Computed values

| formula | symmetry | case | functional | cell volume per atom [Å^3/atom] | measured |
|---|---|---|---|---|---|
| HNi8P8Sc8 | Pm, no. 6 | nonmagnetic calculation | DFT-r2SCAN | 13.4 | - |
| BiZr | Cmcm, no. 63 | - | DFT-r2SCAN | 25.4 | volume 24.80 Å³/atom (293 K, diffraction) |
| zeta-Nb2O5 | - | nonmagnetic calculation | DFT-r2SCAN | 12.1 | Nb2O5 (C2/c): volume 11.91 Å³/atom (diffraction) |
| B2FeO4 | Pbcn, no. 60 | - | DFT-r2SCAN | 10.1 | - |
| half-Heusler PtSnTi | F-43m, no. 216 | - | r2SCAN+rVV10 | 19.6 | volume 19.48 Å³/atom (diffraction) |
| Se5Te | C2, no. 5 | - | r2SCAN+rVV10 | 27.9 | - |
| Ga17Ru7Zr6 | Fm-3m, no. 225 | - | DFT-r2SCAN | 15.8 | - |
| K2S7Sb4 | C2/c, no. 15 | - | DFT-r2SCAN | 28.1 | volume 27.20 Å³/atom (diffraction) |
| CaSb2 | C2/m, no. 12 | - | r2SCAN+rVV10 | 30.7 | - |
| O7V3 | I4/mmm, no. 139 | - | DFT-r2SCAN | 11.6 | - |
| Mo2O8Zr | C2/c, no. 15 | - | DFT-HSE06 | 13.1 | volume 13.00 Å³/atom (diffraction) |
| B90Hf44W | Cmmm, no. 65 | - | DFT-r2SCAN | 9.8 | - |
| BiPd2Te3 | P-3m1, no. 164 | - | r2SCAN+rVV10 | 25.1 | - |
| HfNiRh2 | P4/mmm, no. 123 | - | DFT-r2SCAN | 14.3 | - |
| CuNaS3Zr | Cmcm, no. 63 | - | DFT-HSE06 | 19.7 | - |
| α-PbO2-type O2Sn | - | - | r2SCANh | 11.7 | O2Sn (P42/mnm): volume 11.92 Å³/atom (diffraction) |
| MgNi2Pt9 | P4/mmm, no. 123 | - | DFT-r2SCAN | 14.6 | - |
| AgPdTh4 | I422, no. 97 | - | r2SCAN+rVV10 | 26.8 | - |
| BaCu4O4 | P4/nbm, no. 125 | - | DFT-r2SCAN | 14.8 | - |
| VAu5 | Cmmm | - | DFT-r2SCAN | 17.2 | - |
| BaNb4O11 | P6322 | - | DFT-r2SCAN | 13.5 | - |
| K4CdAs2 | R-3m | - | DFT-r2SCAN | 38.4 | volume 38.42 Å³/atom (diffraction) |
| OSc2Sn | Pnma, no. 62 | - | DFT-r2SCAN | 19.5 | - |
| La5ThTaO12 | P1 | no spin | DFT-r2SCAN | 15.9 | - |
| MoGe2 | P6222 | - | DFT-r2SCAN | 15.1 | MoGe2 (Pnma): volume 15.65 Å³/atom (diffraction) |
| HfTa2 | P63/mmc, no. 194 | - | DFT-r2SCAN | 19.7 | - |
| AgAuI4 | C2/c, no. 15 | - | r2SCAN+rVV10 | 33.6 | - |
| GeLiZr | P4/nmm, no. 129 | - | DFT-r2SCAN | 17.6 | - |
| Ba2CoO5Y | P21/c, no. 14 | - | DFT-r2SCAN | 16.6 | - |
| CdCu2SSe3Si | Cm, no. 8 | - | DFT-r2SCAN | 21.5 | - |
| CaGaGe | P63/mmc, no. 194 | - | DFT-r2SCAN | 22.1 | volume 22.31 Å³/atom (diffraction) |
| AsBaFMn | P4/nmm, no. 129 | - | r2SCAN+rVV10 | 21.5 | - |